Calculated properties

crystal, space group, case, functional, total magnetic moment per atom [Bohr magnetons per atom], experiment
bismuth ferrite, "R3c, no. 161", -, PBEsol, 0.54, "BiFeO3 (perovskite): saturation moment per atom 0.01 μB (in a saturating field, 5 K, weak ferromagnetism of canted antiferromagnet, epitaxial film, SQUID magnetometry)"
SrCo2Ti2O8, "R-3, no. 148", -, PBE+U, 0.00, -
Mn2O3, Ia-3, -, PBEsol, 1.60, -
MgCo3Ni3Sn6, "Cmm2, no. 35", under biaxial strain of +0.8% in the (001) plane, PBEsol, 0.08, -
YFe3GaBi, "P-6m2, no. 187", [1-100] axis strained uniaxially by +1.5%, PBEsol, 0.00, -
BaSr3Mn4O12, "P-6m2, no. 187", -, r2SCAN, 0.00, -
GdAgGe, "P-62m, no. 189", under biaxial strain of +0.8% in the (0001) plane, LDA, 2.34, -
Ag3CdNiSe4, "P-43m, no. 215", -, PBEsol, 0.11, -
Mn3ZnF8, "P-42m, no. 111", [001] axis strained uniaxially by -1.2%, PBEsol, 0.42, -
Y2Ni2O5, "Pbam, no. 55", -, r2SCAN, 0.00, -
chromium diantimonide, "Fdd2, no. 43", -, r2SCAN, 0.00, CrSb2 (I4/mcm): saturation moment per atom 0.4 μB (saturation moment)
LaSc2RuO6, "R3, no. 146", sheared by +6.75% between the [0001] and [1-100] axes, PBE, 0.10, -
Co3Pt3Al2, "Fmmm, no. 69", ferromagnetic order, WC, 0.58, -
Bi3MnO6, "P31c, no. 159", -, r2SCAN, 0.40, -
MgHg2CoO4, "Cm, no. 8", -, r2SCAN, 0.00, -
Sr5Mn2InO10, "I4/mmm, no. 139", -, r2SCAN, 0.39, -
MnCrS2Br2, -, two-dimensional crystal, r2SCAN, 1.17, -
fcc nickel, -, -, PW91, 0.61, "saturation moment per atom 0.604 μB (fcc, 0 K)"
Ca3Fe3Sb4, "Fdd2, no. 43", -, PBE, 0.00, -
Pd2Ni5Au3B2, F-43m, -, PBE, 0.21, -
CoPdGe, "P4/nmm, no. 129", cell parameters taken from IrPdGe, r2SCAN, 0.33, -
FeSb, Cmcm, -0.5% biaxial strain in the (001) plane, PBEsol, 0.00, -
alpha-Sr2CrO4, I4/mmm, -, PBEsol, 0.28, -
BaMn2SnO6, P4/mmm, -, r2SCAN, 0.60, -